Calculated properties

Formula  Symmetry  Case  Method  Remark  Result  expt.
ZnCu₄S₄Te  I-4, #82  -  MACE-MPA-0 (machine-learned potential)  -  volume per atom 19.8 Å^3/atom  -
WRh₃  P6₃/mmc, #194  -  DFT (r2SCAN)  -  volume per atom 14.0 Å^3/atom  volume 14.00 Å³/atom (diffraction)
Mg4CuGa  I422  -  DFT (r2SCAN)  -  volume per atom 18.9 Å^3/atom  -
Sr3VBiO8  R3m  -  DFT (r2SCAN)  -  theoretical density 5.349 g/cm³; average nearest-neighbor distance 1.983 Å; lattice parameter along the a axis 5.884 Å; unit cell dimension c 20.21 Å; mean Bi-site bond distance (CN = 4) 1.965 Å  -
SnGeSi₄  Imm2, #44  -  DFT (r2SCAN)  -  lattice parameter along the a axis 3.995 Å; cell parameter along the b axis 4.000 Å; unit cell dimension c 17.05 Å; theoretical density 3.702 g/cm³; average nearest-neighbor distance 2.425 Å  -
CuAu-type copper indium disulfide  -  (001) biaxial strain, ε∥ = +1%, ε⊥ = 0  DFT (r2SCAN)  without LO-TO splitting  top zone-centre optical mode 296 1/cm  unstrained CuInS2 (I-42d): highest zone-centre phonon 328 cm⁻¹ (infrared spectroscopy)
Sc2In2Al3N7  R3m  -  DFT-PBEsol  -  single-crystal elastic constant C13 94.46 GPa; single-crystal elastic constant C33 476.2 GPa; single-crystal elastic constant C44 127.6 GPa; polycrystalline Poisson's ratio ν (Hill average) 0.236; polycrystalline longitudinal elastic wave velocity vl 8.410 km s⁻¹; polycrystalline transverse sound velocity 4.943 km s⁻¹  -
ScIrCoAl  F-43m, #216  -  DFT-PBEsol  -  bulk modulus B 185 GPa  -